Calculated properties

SnSb2Te4 (space group R-3m), nanosheet, 2 layers thick by LDA -> ionization potential 4.80 eV
rhombohedral Sb2Se3, nanosheet, 2 layers thick by r2SCAN+D4 -> ionization potential 5.27 eV; vs experiment: Sb2Se3 (orthorhombic, Pbnm setting, Pnma): ionisation energy 5.13 eV ((100) face, XPS valence band edge and secondary electron cut-off)
PbSiCTe, nanosheet by PW91 (remark: doubtful) -> ionization potential 3.98 eV
HfSSe (space group P3m1), sheet, 4 layers by GGA-PBEsol (remark: doubtful) -> ionization potential 5.98 eV
MgCd4SSe4 (space group Imm2), (100) surface, 4.3 Å film by GGA-PBEsol -> ionization potential 5.80 eV
CdTe, (110) surface plane, t_film = 11.7 Å by PW91 -> ionization potential 5.28 eV; vs experiment: ionisation energy 5.8 eV ((110) face)
ordered Hf0.5Ti0.5O2 (space group I-4m2), (100) surface plane, t_film = 7.7 Å by rSCAN -> ionization potential 7.17 eV
CdCl2-type CoCl2 (space group R-3m), nanosheet, 5 layers thick by r2SCAN+rVV10 -> ionization potential 6.87 eV
Pb3C2Ge (space group P3m1), (11-20) surface, 4.0 Å film by GGA-PBE -> ionization potential 4.63 eV
Ruddlesden-Popper Ba2SnO4 (space group I4/mmm), (001) surface, 6.6 Å film by HSE06@PBE -> ionization potential 4.88 eV
AlPO4 (space group I-4), (100) surface plane, t_film = 10.1 Å by HSE06@PBE -> ionization potential 9.78 eV
InGaSe3 (space group R3m), sheet, 1 layer by PBE+D3(BJ) (remark: doubtful) -> ionization potential 6.13 eV
K4ZnP2 (space group R-3m), (11-20) surface, 5.7 Å film by GGA-PBE -> ionization potential 2.10 eV
HfO2, (001)-oriented film, roughly 10 Å in thickness, outermost O sites occupied by S by HSE06@PBE -> ionization potential 7.56 eV
RbSbF6 (space group R-3), (11-20) surface plane, t_film = 3.9 Å by HSEsol -> ionization potential 11.29 eV
Bi2Te3 (space group R-3m), sheet, 1 layer by PBE+D3(BJ) -> ionization potential 5.39 eV; vs experiment: Bi2Te3 (R-3m): ionisation energy 5.3 eV (photoemission threshold)
ordered SnS0.5Se0.5, nanosheet by GGA-PBEsol (remark: doubtful) -> ionization potential 4.41 eV
CdI2-type MgI2 (space group P-3m1), nanosheet, 2 layers thick by r²SCAN -> ionization potential 6.72 eV
CuPt-type GaAs0.5Sb0.5, (11-20) surface plane, t_film = 4.2 Å by GGA-PBE -> ionization potential 5.04 eV
BiSbTe3, nanosheet by HSE03 -> ionization potential 5.29 eV
2H-SnS2 (space group P-3m1), sheet, 4 layers by r²SCAN -> ionization potential 6.94 eV; vs experiment: SnS2 (P-3m1): ionisation energy 6.44 eV (single crystal, 300 K, slight surface contamination, possible band bending, XPS)
antifluorite Mg2Ge (space group Fm-3m), (111) surface plane, t_film = 18.4 Å by SCAN -> ionization potential 3.31 eV
Sb2SSeTe (space group R3m), nanosheet, 2 layers thick by HSE06@PBE (remark: doubtful) -> ionization potential 5.16 eV
In6Te3Se2S, nanosheet by r2SCAN+D3(BJ) (remark: doubtful) -> ionization potential 5.85 eV